Calculated properties

GeSiO4 (P-421m) by PBE => softest optical mode frequency at q = 0 (negative if unstable) 189.7 cm-1, mean high-frequency relative permittivity 3.944, static refractive index n(0) averaged over directions 1.986, extraordinary minus ordinary refractive index 0.070
Ruddlesden–Popper Sr₄V₃O₁₀, +1% equibiaxial strain in (001) by PBE => magnetic moment per atom 0.04 μB per atom
InB₂N₂P (P3m1) by SCAN => m_e* 0.23 m0
LuZrPt4 (F-43m) by PET-OMat-S (machine-learned potential) => softest optical mode frequency at q = 0 (negative if unstable) -57.14 cm-1
hcp copper by PBEsol => V/N 11.3 Å^3/atom; vs measured: Cu (Fm-3m): volume = 11.79 Å³/atom (293 K, diffraction)
alpha-Sn (Fd-3m) by LAK => V/N 38.1 Å^3/atom; vs measured: volume = 34.19 Å³/atom (diffraction)
Co₃Pd₂Ni₃ (Pm), +2% (001) biaxial strain, out-of-plane dimension fixed by EAM (force field) => energy relative to the unstrained structure 10.84 meV atom⁻¹, avg. in-plane stress (+ = tension) 6.748 GPa
Hf₃W₃Ga₂ (R32), +1% equibiaxial strain in (0001) by PET-OMat-S (machine-learned potential) => V/N 17.8 Å^3/atom
ordered In₀.₄Ga₀.₆P₀.₄As₀.₆ (Imm2) by vdW-DF-cx (remark: doubtful: the gap is so narrow that the bands may be crossed or inverted) => theoretical lowest direct bandgap 0.112 eV
HfTaC2 (R-3m) by PBEsol (remark: without LO-TO splitting) => highest phonon wavenumber at q = 0 (without LO–TO splitting) 711 cm-1
ordered HgS₀.₅Te₀.₅ (P4̄m2), -0.5% equibiaxial strain in (001) by r²SCAN => energy relative to the unstrained structure 0.192 meV atom⁻¹, avg. in-plane stress (+ = tension) -0.203 GPa
zincblende Si₀.₅Ge₀.₅ (F4̄3m), -2.25% equibiaxial strain in (001) by PET-OMAD-S (machine-learned potential) => softest optical mode frequency at q = 0 (negative if unstable) 411.8 cm-1
Sr₂BiTaO₆ (Pmm2), under 6 GPa by PBEsol => m_e* 1.28 m0
cinnabar-type HgSe (P3221) by HSE06@PBE => theoretical lowest direct bandgap 1.227 eV; vs measured: HgSe (F-43m): band gap = 0.0 eV (zero-gap material)
Cd4HgS5 (Imm2), +3% biaxial strain in the (001) plane, other dimensions held by LDA => orientationally averaged effective hole mass (harmonic average) 0.133 m0, energy relative to the unstrained structure 17.50 meV atom⁻¹, avg. in-plane stress (+ = tension) 3.585 GPa
TiZr₂TaSe₈ (C2/m) by GFN1-xTB (tight binding) (remark: doubtful: it relaxed to a cell whose proportions differ from the given one's by over 8%) => N(E) within ~0.4 eV of E_F 0.726 states/eV per atom, G_H 14.04 GPa, VRH-averaged elastic modulus E 38.03 GPa
MoTe₄Br (P1̄), under 2 GPa by r²SCAN+rVV10 => m_e* 0.37 m0
AlSb (F-43m), -2.4% biaxial strain in the (001) plane by r²SCAN => V/N 28.8 Å^3/atom; vs measured: unstrained AlSb (F-43m): volume = 28.86 Å³/atom (diffraction)
C54 TiSi2 (Fddd) by r²SCAN => N(E) within ~0.2 eV of E_F 0.343 states/eV per atom
BaPbSn₂O₆ (P4/mmm), uniaxial strain ε = -0.8% along [110] by PBEsol => energy relative to the unstrained structure 0.683 meV atom⁻¹, uniaxial stress σ (positive in tension) -1.866 GPa
Ga₅AlP₆ (P3m1), applied [0001]–[11̄00] shear of +6.75% by PBEsol => m_e* 0.38 m0
TiSi₂C₂Sn (P3m1) by LDA (remark: doubtful: it includes the strain energy of another functional's geometry) => ΔE_f 0.14 eV atom⁻¹
BiSbSTe2 (R3m), +1.2% biaxial strain in the (0001) plane by PBE+D3(BJ) => strain perpendicular to the (0001) plane -1.382 %
TiSi₃C₄ (P3m1), under 4.5 GPa by r²SCAN0 => theoretical band gap 2.42 eV